DFT results

Task: estimate the GGA-PBEsol result for ordered Ta0.2Nb0.8N [P-6m2].
Answer: volume per atom 10.6 Å3/atom

Q: What does GGA-PBEsol give for Ba2ZrTiO6 [Amm2]?
A: The lattice constant a is 8.087 angstrom, the b lattice parameter is 5.850 angstrom, the lattice parameter c is 5.886 angstrom, the ρ is 6.079 g/cm³ and the average nearest-neighbour interatomic distance is 2.126 angstrom.

Q: What does PW91 give for delta-SnAu [P6_3/mmc] (+1% uniaxial strain along [1-100])?
A: The near-Fermi-level density of states (DOS, window half-width ≈ 0.2 eV) is 0.333 states/eV per atom and the ⟨v_F⟩ is 11.26 10⁵ m/s.

Q: What does GGA-PBE give for ordered Ga0.5In0.5N [P4/mmm]?
A: The ρ is 7.598 g/cm³, the average nearest-neighbour interatomic distance is 2.261 angstrom, the lattice constant a is 3.205 angstrom, the lattice parameter c is 4.522 angstrom and the average of the 6 shortest interatomic distances from the Ga site is 2.265 angstrom.

Q: What does PET-MAD-S 1.6 (machine-learned potential) give for CuSe (copper(II) selenide) [Fm-3m]?
A: The enthalpy of formation is -0.09 eV per atom.
Experimentally, CuSe (P63/mmc) has a formation enthalpy of -39.5 kJ/mol (298 K).

Q: What does DFT-LDA give for InNaF4 [R-3m]?
A: The C33 is 97.03 GPa, the C44 is 37.40 GPa, the ν_H is 0.316, the polycrystalline P-wave velocity is 4.942 km/s, the S-wave velocity of the polycrystalline material is 2.563 km/s and the θ_D from the mean sound velocity is 373.2 K.

Task: estimate the MACE-MPA-0 (machine-learned potential) result for Co5Ag6Cu [P3m1] (-1.2% biaxial strain in the (10-10) plane).
Answer: energy relative to the unstrained structure 2.442 meV per atom and mean in-plane stress σ_∥ (positive = tensile) -2.250 GPa

Task: estimate the GGA-PBEsol result for La2ZrN2S2 [P-6m2] (remark: doubtful: the gap is so narrow that the bands may be inverted).
Answer: average electron effective mass 0.20 m₀

Task: estimate the DFT-LDA result for famatinite-type Cu3AsSe4 (+2% biaxial strain in the (001) plane).
Answer: near-Fermi-level density of states (DOS, window half-width ≈ 0.2 eV) 0.328 states/eV per atom, energy relative to the unstrained structure 3.767 meV per atom and mean in-plane stress σ_∥ (positive = tensile) 1.471 GPa

Task: estimate the GGA-PBEsol result for SnHfO4 [P-421m] (on the lattice of SnGeO4).
Answer: average nearest-neighbour interatomic distance 1.963 angstrom and average of the 6 shortest interatomic distances from the Hf site 1.996 angstrom

Q: What does SevenNet-l3i5 (machine-learned potential) give for CdSnH3F3 [Pmmm]?
A: The lowest zone-center optical phonon frequency (negative if imaginary) is -193.3 cm-1.

Q: What does PW91 give for B1 aluminum arsenide?
A: The near-Fermi-level density of states (DOS, window half-width ≈ 0.2 eV) is 0.420 states/eV per atom and the ⟨v_F⟩ is 7.194 10⁵ m/s.

Q: What does PET-OMat-S (machine-learned potential) give for MoSTe [F-43m]?
A: The volume per atom is 22.7 Å3/atom.

Task: estimate the r²SCAN+rVV10 result for GeSn2ZnO4 [P4/nmm].
Answer: volume per atom 15.0 Å3/atom

Task: estimate the GGA-PBEsol result for In2Ga4ScAlSe12 [P1].
Answer: distance from Ga to its farthest first-shell neighbor 2.800 angstrom

Task: estimate the GFN1-xTB (tight binding) result for zinc-blende indium phosphide [F-43m] (+2% biaxial strain in the (001) plane) (remark: without LO-TO splitting).
Answer: top zone-centre optical mode 325 cm-1
Experiment gives unstrained InP (zinc blende (B3), F-43m) a highest zone-centre phonon of 306.9 cm⁻¹ (confocal micro-Raman).

Q: What does r²SCAN+D3(BJ) give for ordered Zr0.5Ti0.5Se2 [P2/m] (-1.2% biaxial strain in the (100) plane)?
A: The calculated bandgap energy is 0.00 eV.

Task: estimate the rev-vdW-DF2 result for ordered SnS0.25Se0.25Te1.5 [Pm].
Answer: average of the 6 shortest interatomic distances from the Sn site 2.986 angstrom

Q: What does r2SCAN meta-GGA give for SnNiAg2 [Pm]?
A: The near-Fermi-level density of states (DOS, window half-width ≈ 0.2 eV) is 0.356 states/eV per atom.

Task: estimate the PET-OMat-S (machine-learned potential) result for ErHfC4 [Pmmm] (+1% biaxial strain in the (010) plane).
Answer: energy relative to the unstrained structure 2.877 meV per atom and mean in-plane stress σ_∥ (positive = tensile) 4.363 GPa

Q: What does GGA-PBE give for PbRu2Si [P2_1] (on the lattice of Ru2GeSi)?
A: The calculated bandgap energy is 0.00 eV.

Task: estimate the HSE06 hybrid DFT result for a sheet of BaSnO2 (remark: doubtful).
Answer: IP 4.70 eV

Q: What does GGA-PBE give for alpha-aluminum (started as fcc)?
A: The bulk modulus is 79 GPa.
In the lab, it shows a bulk modulus of 75.5 GPa (293 K, 99.99% purity).

Task: estimate the r2SCAN meta-GGA result for Mg4SeTe3 [P3m1].
Answer: calculated E_g (direct) 2.762 eV

Task: estimate the DFT-LDA result for Sn2Cd2SSe3 [Pm].
Answer: near-Fermi-level density of states (DOS, window half-width ≈ 0.2 eV) 0.126 states/eV per atom

Q: What does MACE-MPA-0 (machine-learned potential) give for ordered HgS0.5Se0.5 [R-3m]?
A: The volume per atom is 23.3 Å3/atom.

Q: What does GGA-PBE give for Ti3SrBa2O9 [Amm2]?
A: The calculated E_g (direct) is 2.720 eV.

Q: What does rev-vdW-DF2 give for ZrWS2 [Pmm2]?
A: The volume per atom is 16.0 Å3/atom.

Task: estimate the PBE+U result for NiCrY2O6 [P2_1/c].
Answer: net spin moment 0.40 μ_B/atom

Task: estimate the r²SCAN+rVV10 result for Pb3SeO6 [P2_1/m].
Answer: average electron effective mass 1.13 m₀

Q: What does GGA-PBEsol give for wurtzite indium nitride (remark: doubtful)?
A: The VRH shear modulus G is 52.79 GPa, the Young's modulus (Voigt–Reuss–Hill average) is 140.1 GPa, the C11 is 212.6 GPa, the C12 is 108.0 GPa, the C13 is 88.47 GPa and the C33 is 221.6 GPa.
Experiment gives it a C12 of 104 GPa (298 K). Experiment gives InN (P63mc) a C11 of 225 GPa (film, grazing-incidence inelastic x-ray scattering), a C13 of 108 GPa (film, grazing-incidence inelastic x-ray scattering) and a C33 of 265 GPa (film, grazing-incidence inelastic x-ray scattering).

Task: estimate the GGA-PBEsol result for IrSrPb2O6 [Fm-3m] (at 6 GPa).
Answer: calculated bandgap energy 0.00 eV